Calculated properties

tetragonal ZrAl3 by MACE-MPA-0 (machine-learned potential) => average volume per atom 17.2 Å³/atom [measured: volume = 17.34 Å³/atom (diffraction)]
tetragonal Mn2Co5Pt (P4/mmm) by PBEsol => average volume per atom 10.8 Å³/atom
orthorhombic InB3N2P2 (Imm2) by PBE+D3(BJ) => average volume per atom 14.3 Å³/atom
Cu2InGaO4 (P2/m), -3% uniaxial strain along [100] by revPBE+D3(BJ) => average volume per atom 12.4 Å³/atom
hexagonal ZnS (P63/mmc) by r2SCAN => average volume per atom 16.4 Å³/atom [measured: ZnS (16-layer polytype, P63mc): volume = 19.78 Å³/atom (diffraction)]
cubic Ti3AlB (Pm-3m), -2.4% uniaxial strain along [110] by PBE => average volume per atom 15.4 Å³/atom
rhombohedral V2CSi (R-3m) by SevenNet-l3i5 (machine-learned potential) => average volume per atom 11.5 Å³/atom
cubic FePd (Pm-3m) by EAM (force field) (remark: not the ground state) => average volume per atom 13.1 Å³/atom
cubic CaPt2Cd (Fm-3m) by PET-OMat-S (machine-learned potential) => average volume per atom 19.4 Å³/atom
Li8SnO6 (R-3), +2% biaxial strain in the (10-10) plane by PET-OMat-S (machine-learned potential) => average volume per atom 9.3 Å³/atom [measured: unstrained Li8SnO6 (R-3): volume = 8.77 Å³/atom (diffraction)]
rhombohedral FeRu (R-3m) by PBEsol (remark: not the ground state) => average volume per atom 12.2 Å³/atom
cubic LaPbAlNbO6 (F-43m), at 20 GPa by MACE-MPA-0 (machine-learned potential) => average volume per atom 11.4 Å³/atom
rhombohedral PbGeBi2 (R3m) by LDA => average volume per atom 28.6 Å³/atom
InTe (P63/mmc) by PBE+D3(BJ) => average volume per atom 35.4 Å³/atom [measured: InTe (Fm-3m): volume = 29.22 Å³/atom (diffraction)]
tetragonal KSbF6 (P42/mcm), at 5 GPa by PBEsol => average volume per atom 14.5 Å³/atom
trigonal PbMgSeTe (P3m1) by PET-OMat-S (machine-learned potential) => average volume per atom 37.6 Å³/atom
monoclinic Ge2Sb2Se2Te3 (Cm), +2.4% biaxial strain in the (001) plane by PBEsol => average volume per atom 29.0 Å³/atom
trigonal ordered W0.375Mo0.625N (P-3m1) by PBE (remark: doubtful: the cells may differ in a second way, such as a distortion that only some of them made, so their differences needn't come from the stated change) => average volume per atom 10.1 Å³/atom
tetragonal B4AsPN2 (P-42m) by PBEsol => average volume per atom 9.0 Å³/atom
Ti3SiO8 (C2/m), +1.6% biaxial strain in the (001) plane by PET-OMat-S (machine-learned potential) => average volume per atom 10.1 Å³/atom
monoclinic MoReS4 (Cm), -0.5% biaxial strain in the (100) plane by PBE+D3(BJ) => average volume per atom 16.9 Å³/atom
MnAs (Pnma) by PBEsol => average volume per atom 13.6 Å³/atom
monoclinic ZrNb3Si4 (Pm), at 2 GPa by PBE => average volume per atom 15.9 Å³/atom
rhombohedral MgGeN2 (R3m) by MACE-MPA-0 (machine-learned potential) => average volume per atom 12.5 Å³/atom